cubic titanium arsenide (TiAs) in Fm3̄m, cubic was studied in MACE-MPA-0 (machine-learned potential), where its volume equals 16.9 Å³ per atom.
Within DFT-r2SCAN, NbMoN2 in P-6m2 (at 10 GPa) is found to have a change in volume of -2.781 %.
Within revPBE, 3C-silicon carbide in F4̄3m, cubic (remark: doubtful: it includes the strain energy of another functional's geometry) is found to have an energy relative to the P63mc structure of 0.51 meV/atom.
LiF2H in R-3m (-2% biaxial strain in the (0001) plane) was studied in PBE+D3(BJ), where its volume equals 8.2 Å³ per atom.
Within DFT-PBEsol, rhombohedral FeCoO₂ in R3̄m, rhombohedral is found to have a density of states within about 0.4 eV of the Fermi level of 1.002 states/eV per atom, a spin polarisation near the Fermi level of -65.91 %, a largest spin moment on one atom of 3.613 μB and an energy relative to the P3m1 order of -5.740 meV/atom.
A two-dimensional structure of molybdenum diselenide (MoSe₂) was studied in DFT-PBEsol, where its electron affinity equals 3.76 eV.
Within DFT-PBEsol, NaGa4 in I4/mmm (+0.5% uniaxial strain along [001]) is found to have a volume of 20.0 Å³ per atom. In the lab, unstrained NaGa4 (I4/mmm) shows a volume of 19.96 Å³/atom (diffraction).
cubic BaCaHfTiO₆ in F4̄3m, cubic was studied in DFT-r2SCAN, where its volume equals 13.1 Å³ per atom.
A sheet of SnPt2SSe5 (-0.5% uniaxial strain in its plane, at right angles to a shortest lattice vector) was studied in DFT-PBEsol (remark: doubtful: the k-points may have missed a band edge, or a crossing of bands), where its electron affinity equals 4.58 eV.
trigonal Au₂ZnSnO₄ in P3̄m1, trigonal was studied in DFT-PBEsol, where its density equals 9.606 g/cm³, its mean distance to the nearest neighbour equals 2.061 Å and its lattice constant a equals 3.201 Å.
rhombohedral Cu₃TaTe₃Se in R3m, rhombohedral (+2.4% biaxial strain in the (10-10) plane) was studied in r2SCAN0, where its calculated smallest direct gap equals 3.205 eV.
cubic aluminum antimonide (AlSb) in F4̄3m, cubic (+1.6% uniaxial strain along [110], other dimensions held) was studied in GW (G₀W₀@PBEsol), where its calculated band gap equals 1.59 eV. As measured, unstrained AlSb (F-43m) has a band gap of 1.6 eV.